* MoSn2 (No. 180): r²SCAN atomic volume 19.5 Å^3/atom
* Sr3NbHf2O9 (No. 123): GGA-PBEsol (remark: doubtful) density of states N(E) averaged over approximately EF ± 0.4 eV 0.153 states/eV per atom
* Ge4C (No. 74): r²SCAN theoretical electronic band gap 0.00 eV
* GaSBr, sheet, +0.5% biaxial strain in its plane: PBE0@PBE theoretical smallest valence-to-conduction band gap at the same k-point 3.175 eV
* BaCO3 (No. 160): GGA-PBE formation energy -2.24 eV atom⁻¹ [experimental value: BaCO3 (witherite, Pnma): formation enthalpy = -1210.9 kJ/mol (298 K)]
* CoAuCu2Sn4 (P3m1), at 4.5 GPa: revTPSS theoretical electronic band gap 0.00 eV
* BaZrO3 (I4/mcm): GGA-PBEsol atomic volume 14.7 Å^3/atom [experimental value: BaZrO3 (Pm-3m): volume = 14.73 Å³/atom (diffraction)]
* MnFeCoNi5 (No. 25), -0.5% (001) biaxial strain: MACE-MPA-0 (machine-learned potential) atomic volume 11.3 Å^3/atom
* ZrSnSe4 (No. 10), constrained to the ZrPtSe4 lattice: PBE+D3(BJ) average nearest-neighbour interatomic distance 2.655 Å, mean distance between the tin site and the 6 closest atoms 2.692 Å
* MgSn5O6 (No. 99), (001)-plane biaxial strain: +2.4%, cell clamped out of plane: HSE06@PBE theoretical smallest valence-to-conduction band gap at the same k-point 2.221 eV
* RuPtNi2Si4 (No. 6): GGA-PBEsol atomic volume 13.0 Å^3/atom
* TiSiC2 (No. 156): GGA-PBE formation energy -0.12 eV atom⁻¹
* Fe2PtNi (No. 47), +1.6% (010) biaxial strain: MACE-MPA-0 (machine-learned potential) atomic volume 13.0 Å^3/atom
* Pb3SnHf2O9 (No. 123): vdW-DF-cx theoretical smallest valence-to-conduction band gap at the same k-point 2.484 eV
* Cr2MoCN2 (Amm2), at 6 GPa: GGA-PBE density of states at the Fermi energy 0.592 states/eV per atom
* In2AsF (No. 129): r²SCAN density of states N(E) averaged over approximately EF ± 0.2 eV 0.238 states/eV per atom
* MoPtSe4 (No. 187): LDA (remark: without LO-TO splitting) ω_max(Γ) 329 cm-1
* ScMg2Se3F (No. 187), -1.5% (0001) biaxial strain: WC strain energy 4.931 meV/atom, mean in-plane stress (negative in compression) -2.950 GPa
* MgZnSe2 (P3m1), +0.5% uniaxial strain along [1-100]: GGA-PBE unit-cell parameter a 4.160 Å, c 6.779 Å, density ρ 4.061 g/cm³, average nearest-neighbour interatomic distance 2.513 Å, minimum first-shell distance around Se 2.486 Å, distance from selenium to the furthest atom in its first coordination sphere 2.609 Å
* SrBiSe2F, 2D sheet: LAK EA 4.29 eV
* Co2PtPd (No. 65), FM: GGA-PBE atomic volume 13.4 Å^3/atom
* rock-salt LiCl (Fm-3m), -2% biaxial strain in the (001) plane: r²SCAN theoretical electronic band gap 7.40 eV [experimental value: unstrained LiCl (Fm-3m): optical gap = 8.6 eV (lowest absorption peak)]
* NiCu7 (No. 12), -1.2% (001) biaxial strain: r²SCAN density of states N(E) averaged over approximately EF ± 0.2 eV 0.363 states/eV per atom
* AuIn4 (No. 68), +1.5% (001) biaxial strain: GGA-PBE density of states N(E) averaged over approximately EF ± 0.2 eV 0.407 states/eV per atom, strain energy 2.311 meV/atom, mean in-plane stress (negative in compression) 0.850 GPa